Within r2SCAN, orthorhombic FeCo3Pd3 [Imm2] (remark: doubtful: it relaxed to a cell whose proportions differ from the given one's by over 8%) is found to have an electronic DOS in a window of about ±0.2 eV centered on the Fermi energy of 0.695 states/eV per atom, a spin polarization around the Fermi energy of -64.25 % and a largest atomic spin magnetic moment of 3.241 Bohr magnetons. A neutral O monovacancy (site 5 of 6) in triclinic Mg2CuTeO6 [P1] (30-site supercell) was studied in HSE06 (remark: doubtful), where its computed widest band gap in the vicinity of the Fermi level equals 1.799 eV. a tetragonal SrCuMnGe2(100) slab [I-4m2] (film thickness 4.2 Å) was studied in PBEsol, where its magnetic moment per atom equals 0.8 Bohr magnetons per atom. Se incorporated on the Al sublattice in yttrium orthoaluminate perovskite (1-in-8 replacement) was studied in PBEsol, where its ΔE_sub equals 9.9 eV. Within BEEF-vdW, a neutral Al monovacancy in cubic Laves phase ytterbium dialuminide (24-site supercell) is found to have an electronic DOS in a window of about ±0.4 eV centered on the Fermi energy of 0.478 states/eV per atom. Within PBEsol, a (110) film of La3PdZn (about 10 Å thick (on the ordered crystal's own axes), with Y for the outermost La) is found to have an average nearest-neighbor distance ⟨dNN⟩ of 2.818 Å, a vertical distance between the top and bottom atoms of 8.675 Å and a separation between a replacement atom and the closest atom in the rest of the thin film of 2.820 Å. Ag incorporated on the Rh sublattice in L12 VRh3 (1-in-24 replacement) was studied in r2SCAN, where its ΔE_sub equals 1.6 eV. Within r2SCAN+D4, Al3N2P [Cm] is found to have a computed widest band gap in the vicinity of the Fermi level of 0.599 eV and a computed highest occupied to lowest unoccupied eigenvalue gap of 0.599 eV. CaTi2O4-type magnesium chromite was studied in HSE06 (remark: not the ground state), where its computed widest band gap in the vicinity of the Fermi level equals 3.296 eV, its computed highest occupied to lowest unoccupied eigenvalue gap equals 3.296 eV and its largest atomic spin magnetic moment equals 2.582 Bohr magnetons. In experiments on MgCr2O4 (Fd-3m), the band gap is 2.98 eV (nanostructure). In experiments on MgCr2O4 (I41/amd), the ordered moment is 1.94 μB (for Cr, neutron diffraction). Sb incorporated on the Sn sublattice in tetragonal SrLa2Sn2 [P4/mbm] (1-in-12 replacement) was studied in r2SCAN, where its electronic DOS in a window of about ±0.4 eV centered on the Fermi energy equals 0.682 states/eV per atom. a tetragonal AuCu4(110) slab [I4/m] (film thickness 8.3 Å) was studied in r2SCAN, where its work function φ equals 4.3 eV. A neutral O interstitial in YbAgO2 [R-3m] (28-atom cell) was studied in rMS-RPBEl, where its electronic DOS in a window of about ±0.4 eV centered on the Fermi energy equals 0.191 states/eV per atom. The (010) surface of CaAs2 [Pnma] (3.8 Å film) was studied in HSE06, where its computed E_gap equals 0.9 eV. Hg2CuTi-type Mn2CoGe was studied in r2SCAN (remark: doubtful: it includes the strain energy of another functional's geometry), where its heat of formation equals 0.0 eV atom⁻¹. Within r2SCAN, neutral antisite Rh on the La sublattice in rhombohedral La2Rh3Al [R-3m] (24-atom cell, μi = μi(pure element)) is found to have a formation enthalpy of 2.0 eV. Within r2SCAN+SOC, the (100) surface of Ba2SrCl6 [Immm] (10.1 Å film) is found to have a surface formation energy of 0.3 J/m². Within r2SCAN+D3(BJ)-ATM, a two-dimensional crystal of monoclinic ordered In0.875Ga0.125Se [Cm] (number of layers: 1) is found to have a cleavage energy of 0.2 J/m². The (100) surface of Mo3Al8 [C2/m] (4.5 Å film) was studied in HSEsol, where its electronic DOS in a window of about ±0.2 eV centered on the Fermi energy equals 0.439 states/eV per atom. Within r2SCAN+rVV10, monoclinic MnC6N6H8O2 [C2/m] is found to have a largest atomic spin magnetic moment of 4.377 Bohr magnetons. a cubic SnPtGe(110) slab [F-43m] (film thickness 8.8 Å) was studied in r2SCAN+SOC, where its electronic DOS in a window of about ±0.2 eV centered on the Fermi energy equals 0.331 states/eV per atom. Within PET-OMAD-S (machine-learned potential), a neutral Zr vacancy (next to 3 N) in Zr4Sn2CN [P-3m1] (32-atom cell, from the pure elements) is found to have a formation enthalpy of 2.8 eV. Se incorporated on the Te sublattice in tetragonal Ga4SnSb2Te [I-42m] (1-in-4 replacement) was studied in PBEsol, where its computed highest occupied to lowest unoccupied eigenvalue gap equals 0.056 eV. The (110) surface of InSb [P42/mnm] (8.4 Å film) was studied in PBEsol, where its work function φ equals 4.7 eV. Measurements on InSb (F-43m) find a work function of 4.75 eV (single crystal, (110) face, n-type). a monoclinic ScHf2Zn9(100) slab [C2/m] (film thickness 4.2 Å) was studied in r2SCAN+SOC, where its work function φ equals 4.2 eV. trigonal LaPdSn [P31m] was studied in HSE06, where its electronic DOS in a window of about ±0.4 eV centered on the Fermi energy equals 0.275 states/eV per atom. Ag2V3S6Se [P-62m] was studied in r2SCAN, where its electronic DOS in a window of about ±0.4 eV centered on the Fermi energy equals 0.456 states/eV per atom. Within MS-PBEl, a monoclinic Sr2ZnNAs(010) slab [P2_1/m] (film thickness 4.0 Å) (remark: doubtful: it includes the strain energy of another functional's geometry) is found to have a surface formation energy of 0.8 J/m². Within vdW-DF3-opt2, Pb incorporated on the Bi sublattice (3-fold site) in orthorhombic Bi2OS2 [Cmc2_1] (1-in-12 replacement) (remark: doubtful: it includes the strain energy of another functional's geometry) is found to have a ΔE_sub of 0.7 eV. Within PBEsol, monoclinic Y2Fe2CSn2 [C2/m] is found to have a minimum nearest-neighbour distance of 1.748 Å. LaInSe2 [R-3m] was studied in HSE06, where its average volume per atom equals 32 Å3/atom. The (001) surface of LaSbO4 [I41/a] (5.8 Å film) was studied in optB88-vdW (remark: doubtful: it includes the strain energy of another functional's geometry), where its surface formation energy equals 1.1 J/m². A neutral Cl monovacancy in trigonal Rb2LiCoCl6 [P-3m1] (30-site supercell) was studied in HSE06, where its cell spin magnetic moment equals 9 Bohr magnetons and its largest atomic spin magnetic moment equals 2.985 Bohr magnetons.